r²SCAN predicts that NaAlSnPbO6 in R3 (remark: doubtful) has a hole eff. mass (directional harmonic avg.) of 3.112 m_0.

r2SCAN+D3(BJ) predicts that orthorhombic ordered Bi2Te1.5S1.5 in #31 has a lowest zone-center optical phonon frequency (negative if imaginary) of 13.11 1/cm.

PBEsol predicts that tetragonal germanium diselenide in #122 (+1.5% biaxial strain in the (110) plane) has a static k value of 11.8.

OFR2 gives scheelite calcium tungstate (-3% uniaxial strain along [001]) a volume of 12.6 A^3/atom. Measurements on unstrained CaWO4 (I41/a) find a volume of 13.02 Å³/atom (298 K, diffraction).

PBEsol predicts that tetragonal copper silicide Cu4Si in #87 has a volume of 11.5 A^3/atom.

SevenNet-0 (machine-learned potential) gives Ba2Rh2Si in R-3m a lowest zone-center optical phonon frequency (negative if imaginary) of 37.12 1/cm.

MS1 predicts that tetragonal AsCd4P2Rb in #123 has a hole eff. mass (directional harmonic avg.) of 0.240 m_0.

PBEsol predicts that orthorhombic barium oxide BaO3 in #41 (at 10 GPa) has a lowest zone-center optical phonon frequency (negative if imaginary) of -59.48 1/cm, a mean clamped-ion dielectric constant of 3.527 and a n∞ (orientational average) of 1.878.

LDA gives AgGa4AlTe8 in P-42m (remark: doubtful: the gap is so narrow that the bands may be inverted) a hole eff. mass (directional harmonic avg.) of 0.565 m_0.

r2SCAN+SOC predicts that tetragonal intermetallic YAuInAl4 in #123 has a formation enthalpy of -0.36 eV atom⁻¹.

LDA predicts that orthorhombic As3AuIn4Sb2 in #44 has a mean density of states in a window of roughly ±0.4 eV centred on EF of 0.409 states/eV per atom.

RS-DDH predicts that orthorhombic ordered Sc0.5Al0.5N in #26 has a theoretical energy gap of 2.87 eV.

TM gives tetragonal yttrium gold germanide YAu2Ge2 in #139 (at 6 GPa) a theoretical energy gap of 0.00 eV.

PBEsol gives V2PdCu in P4/mmm (on the lattice of V2NiCu) a phonon-induced electrical resistivity parallel to the basal plane at room temperature of 14.81 micro-ohm cm, a c-axis electron-phonon resistivity at room temperature of 27.47 micro-ohm cm, an electron-phonon coupling constant λ of 0.572 and an electron mean free path (EMFP) at room temperature of 3.981 nm.

r2SCAN+SOC predicts that rhombohedral intermetallic BaPdCdGa in #160 (-2% uniaxial strain along [0001]) has a theoretical energy gap of 0.00 eV.

HSE06 predicts that Pb4SnTe5 in R-3m has a theoretical energy gap of 0.96 eV. As measured, Pb0.8Sn0.2Te (alloy, Fm-3m) has a band gap of 0.21 eV (300 K, p-type, near-surface region, from extrapolation of capacitance curve, electrolyte capacitance-voltage).

vdW-DF3-opt1 gives trigonal GeNaP in #156 a hole eff. mass (directional harmonic avg.) of 0.450 m_0.

EAM (force field) gives orthorhombic intermetallic Ag8CuNi in #65 (-1.5% biaxial strain in the (001) plane) an elastic strain energy of 2.364 meV/atom and a ⟨σ∥⟩ (tension positive) of -1.621 GPa.

PET-MAD-S 1.6 (machine-learned potential) gives Ba2Zn2BiSbF2 in P4mm (remark: doubtful: the cell is unstable against strain in DFT) a Hill shear modulus of 21.83 GPa, an E_VRH of 55.11 GPa, an elastic stiffness coefficient c11 of 93.03 GPa, an elastic stiffness coefficient c12 of 14.26 GPa, an elastic stiffness coefficient c13 of 28.01 GPa and an elastic stiffness coefficient c33 of 40.66 GPa.

SOGGA predicts that chalcopyrite zinc silicon nitride has a Debye temperature from elastic constants of 747.0 K.

r²SCAN gives TaNbWRu in P4mm a product of resistivity and electron mean free path in the ab plane of 16.55 10⁻¹⁶ Ω m² and a ρ × λ parallel to the c axis of 18.56 10⁻¹⁶ Ω m².

LAK predicts that TlSe-type In0.5Ga0.5Te (+1% biaxial strain in the (110) plane) has a theoretical energy gap of 0.26 eV.

B3LYP gives monoclinic Ba6S2Se3Te in #12 (-3% biaxial strain in the (001) plane, other dimensions held) a theoretical direct band gap of 2.943 eV.

r2SCAN+SOC gives BaPdHgIn in R3m a formation enthalpy of -0.55 eV atom⁻¹.